Compound	Space group	System	Method	Result	experiment
C$_{2}$CsO$_{2}$	C2/m, No. 12	-2.4% uniaxial strain along [010]	MACE-MPA-0 (machine-learned potential)	energy relative to the unstrained cell 1.059 meV/atom; uniaxial stress, positive in tension -0.725 GPa	-
GaMgSiY$_{3}$	I4/mmm, No. 139	-	r²SCAN+D3(BJ)-ATM	formation energy -0.5 eV per atom	-
AsGa$_{6}$N$_{5}$	P31m, No. 157	-	DFT-PBEsol	transverse speed of sound in a polycrystal 3.775 km/s; elastic Debye temperature 533.8 K	-
AlAs$_{2}$In$_{4}$P$_{3}$	R3m, No. 160	-	PET-MAD-S 1.6 (machine-learned potential)	volume 26 Å³ per atom	-
BCTi$_{2}$	Amm2, No. 38	-	DFT (r2SCAN)	density of states within about 0.2 eV of the Fermi level 0.348 states/eV per atom; mean Fermi velocity 4.517 10⁵ m/s	-
Ca$_{2}$Pt$_{3}$Sn	R-3m, No. 166	-	optB88-vdW	density of states within about 0.2 eV of the Fermi level 0.472 states/eV per atom	-
L10 FeNi	-	+1.5% uniaxial strain along [100]	EAM (force field)	volume 10 Å³ per atom	unstrained FeNi (P4/mmm): volume 11.49 Å³/atom (diffraction)
B2 AlRu	-	-	hybrid DFT (HSE06)	density of states within about 0.4 eV of the Fermi level 0.595 states/eV per atom	-